First-principles data

We ran PBE on tetragonal Cs2PbZnBr6 (I4/m) and found that its V/N is 36.3 Å^3/atom.

When rhombohedral NiAl (R-3m) is calculated with EAM (force field), the V/N is 12.2 Å^3/atom. Experimentally, NiAl (Pm-3m) has a volume of 11.96 Å³/atom (diffraction).

When orthorhombic VWC (Pmn21) (ε_[100] = +1.6%, uniaxial) is calculated with PBE, the V/N is 11.9 Å^3/atom.

When trigonal In2AlAsSb2 (P3m1) (under biaxial strain of +3% in the (0001) plane) is calculated with r2SCAN, the V/N is 32.4 Å^3/atom.

When monoclinic AuGaCl4 (C2/m) is calculated with PBEsol+D3, the V/N is 21.5 Å^3/atom.

We ran r2SCAN on orthorhombic In6P5As (C222) (under biaxial strain of -0.8% in the (001) plane) and found that its V/N is 26.0 Å^3/atom.

When orthorhombic Bi2Te3 (Pnma) is calculated with PBE, the V/N is 37.7 Å^3/atom. In experiments on Bi2Te3 (R-3m), the volume is 33.87 Å³/atom (diffraction).

When hexagonal ZrCrCo2 (P63mc) is calculated with PBE, the V/N is 13.7 Å^3/atom.